Simulation summary

C₄H₁₂FeN₁₀S₄ in P1̄ by r2SCAN+rVV10 → cell volume per atom 10.6 Å3/atom [observed: volume 11.52 Å³/atom (273 K, diffraction)]
Ti₄CuInN₂ in P6̄m2 by r²SCAN → cell volume per atom 13.3 Å3/atom
K7O2BrCl2 in I4/mmm by r2SCAN+rVV10 → cell volume per atom 28.0 Å3/atom
NaZnHf₂F₁₁ in C2/m by r²SCAN → cell volume per atom 14.0 Å3/atom
Zr₅O₂N in C2/c by r²SCAN → cell volume per atom 15.0 Å3/atom
RbSrGaF₆ in P312 by r²SCAN → cell volume per atom 19.0 Å3/atom
Cs₂Cu₃IrF₁₂ in R3̄m by r2SCAN+U → cell volume per atom 16.2 Å3/atom
KNi(SO₄)₂ in P3̄ by r2SCAN+U → cell volume per atom 13.0 Å3/atom
Na₇Ta(SO₄)₆ in R3̄ by r²SCAN → cell volume per atom 13.1 Å3/atom
Ba2SeS in I41/amd by r2SCAN+rVV10 → cell volume per atom 34.4 Å3/atom
Ca₆Pd₅ in Immm by r²SCAN → cell volume per atom 23.6 Å3/atom
Sr₃CoNbO₇ in Cm by r2SCAN+U → cell volume per atom 13.6 Å3/atom
Mo₂CrPtN in P4/mmm by r²SCAN → cell volume per atom 13.2 Å3/atom
beta-NbPd₃ by r²SCAN → cell volume per atom 15.3 Å3/atom [observed: volume 15.06 Å³/atom (diffraction)]
LaPuNBr₃ in C2/m by r2SCAN+rVV10 → cell volume per atom 27.6 Å3/atom
C₅H₄NO₃PSn in P2₁/c by r2SCAN+rVV10 → cell volume per atom 12.3 Å3/atom [observed: volume 12.43 Å³/atom (110 K, diffraction)]
Sc₂RuGe₂ in P4/mbm by r²SCAN → cell volume per atom 17.2 Å3/atom
Cs₃LaY₂S₆ in C2/m by r2SCAN+rVV10 → cell volume per atom 29.9 Å3/atom
LaAg2Ga2 in P4/nmm by r²SCAN → cell volume per atom 21.2 Å3/atom
C₂H₈N₁₀ in P2₁/c by r2SCAN+rVV10 → cell volume per atom 8.9 Å3/atom [observed: volume 9.38 Å³/atom (150 K, diffraction)]
BaMg₂ZnGe in I4mm by r²SCAN → cell volume per atom 25.2 Å3/atom
Zr2Ta4In3C3 in C2/c by r²SCAN → cell volume per atom 16.3 Å3/atom
Zr8Si in I4/mmm by r²SCAN → cell volume per atom 21.8 Å3/atom
Nb₆MoSn in Pm3̄ by r²SCAN → cell volume per atom 18.1 Å3/atom
Sr₂Pt₄Al₅ in Fmmm by r²SCAN → cell volume per atom 20.9 Å3/atom
Mg₈Pt₂In in C2/m by r²SCAN → cell volume per atom 21.2 Å3/atom
CsNa₂BSe₃ in Pmmn by r2SCAN+rVV10 → cell volume per atom 28.1 Å3/atom
Sc₃MgC₄ in Immm by r²SCAN → cell volume per atom 12.1 Å3/atom
SrTi2Pt2 in I4/mmm by r²SCAN → cell volume per atom 20.9 Å3/atom
Rb₆AgCl₅ in C2/m by r2SCAN+rVV10 → cell volume per atom 36.5 Å3/atom
TiVMnN in I4mm by r²SCAN → cell volume per atom 11.6 Å3/atom
RaAc2PtO5 in P4/mbm by r²SCAN → cell volume per atom 17.2 Å3/atom